First-principles data

PBE+U run on eskolaite (Cr2O3) finished: calculated VBM–CBM gap = 2.73 eV [observed: band gap 3.3 eV (crystalline)]
GLLB-SC run on Ag8GeS6 in Pna21, on the r2SCAN structure finished: calculated direct gap Eg^dir = 1.33 eV [observed: band gap 1.4 eV (single crystal)]
rVV10 run on AlTi4N3 in P63/mmc (remark: the same as without the splitting, since it is a metal in rVV10) finished: top Γ-point phonon frequency ν_max with the long-range dipole-dipole (LO-TO) correction = 587 cm-1
DFT (PBE) run on NaInTe2 in I4/mcm finished: ΔHf = -0.58 eV per atom
HSE06 hybrid DFT run on CaFe4Sb12 in No. 204 finished: local spin moment on Fe = 2.18 μB
r2SCAN meta-GGA run on corundum-type Mg4Ta2O9 in No. 165 finished: volume per atom = 10.8 Å³/atom [observed: volume 10.82 Å³/atom (diffraction)]
r2SCAN0 run on zincblende GaN finished: calculated VBM–CBM gap = 4.12 eV [observed: band gap 3.3 eV (zincblende, 0 K)]
r2SCAN+rVV10 run on chalcopyrite MgSiP2 in I-42d finished: volume per atom = 20.7 Å³/atom [observed: volume 20.65 Å³/atom (diffraction)]
revPBE+D3 run on BaMgF4 in No. 36 finished: lattice constant a = 4.152 Å, cell length b = 14.844 Å, c-axis lattice parameter = 5.905 Å [observed: a = 4.119, b = 14.476, c = 5.813 Å (100 K, diffraction, on the paper's own axes)]
LAK run on Hg7InS6Cl5 in P-1 finished: ΔHf = -0.56 eV per atom
vdW-DF3-opt2 run on NaYbS2 in No. 166 (remark: in its own antiferromagnetic order) finished: magnetization M = 0.00 μ_B/atom [observed: saturation moment per atom 0.4 μB (in a saturating field, in the basal plane, high-field magnetization)]
r2SCAN+U run on CaFeSi2O6 in No. 15 finished: ΔHf = -2.93 eV per atom [observed: formation enthalpy -2844.2 kJ/mol, or -2.9478 eV/atom (hedenbergite, 298 K)]